Calculated properties

formula	symmetry	system	theory	remark	result	lab value
trigonal Cd2SnS2Se	P3m1	-	DFT-PBEsol	without LO-TO splitting	maximum zone-center phonon frequency (no LO-TO splitting) 239 cm^-1	-
tetragonal Ca2Sn2Se3S	I4/mmm	-	B3PW91	-	volume 26.3 Å3/atom	-
FeSi-type CoSi	-	vanadium substituting for Co, 1 in 16	MS-PBEl	doubtful: it includes the strain energy of another functional's geometry	ΔE_sub 1.46 eV	-
HfO2	C2/m	-	hybrid DFT (HSE06)	-	volume 14.3 Å3/atom	HfO2 (P21/c): volume 11.53 Å³/atom (diffraction)
tetragonal Ba2AgZn4Al3	P-4m2	Li substituting for Ag (LiAg), 1 in 4	hybrid DFT (HSE06)	-	density of electronic states g(E) within roughly 0.4 eV on either side of the Fermi level 0.422 states/eV per atom	-
TaAlSi	-	slab cut parallel to the (0001) plane, about 11 Å thick, with Ga for the outermost Al	DFT-PBEsol	-	E_vac − EF 4.02 eV	-
orthorhombic Rh5Sn3	Cmmm	Sb substituting for Sn (SbSn) (8-fold site), 1 in 12	DFT-PBEsol	-	density of electronic states g(E) within roughly 0.4 eV on either side of the Fermi level 0.507 states/eV per atom	-
tetragonal ordered Cd0.6Zn0.4Te	I-4m2	neutral Zn-on-Te antisite defect (ZnTe) (site 3 of 3), 30-atom cell, from the pure elements	hybrid DFT (HSE06)	doubtful: it includes the strain energy of another functional's geometry	formation enthalpy 3.50 eV	-
Sr2Ag2Ga	C2/c	(010) surface, 12.1 Å film	DFT (r2SCAN)	-	theoretical VBM–CBM gap 0.00 eV	-
monoclinic La3Ag3Zn8	C2/m	-	DFT (LDA)	-	density of electronic states g(E) within roughly 0.4 eV on either side of the Fermi level 0.566 states/eV per atom	-
beta-ZrSi	Cmcm	(100) surface, 11.2 Å film	hybrid DFT (HSE06)	doubtful: it includes the strain energy of another functional's geometry	surface energy σ 2.54 J m-2	-
orthorhombic Hf2CoAl8	Cmmm	-	DFT (r2SCAN)	-	unit-cell edge length a 5.755 Å; b-axis lattice constant 5.770 Å; lattice constant c 10.68 Å	-
(110) tetragonal Co2ZnAl3 surface	P4/mmm	6.1 Å film	DFT-PBEsol	-	surface energy σ 1.74 J m-2	-
(10-10) hexagonal La3CrAl3Ge2 surface	P-62m	18.6 Å film	DFT (r2SCAN)	-	E_vac − EF 2.60 eV	-
orthorhombic Fe6PtNi5	Cmmm	-	DFT (r2SCAN)	-	density of electronic states g(E) within roughly 0.4 eV on either side of the Fermi level 0.623 states/eV per atom; DOS spin polarization near EF -55.95 %; maximum atom-resolved spin moment 3.033 Bohr magnetons	-
SrMgAu2Ga2	P-3m1	(10-10) surface, 11.6 Å film	DFT (LDA)	-	theoretical VBM–CBM gap 0.00 eV	-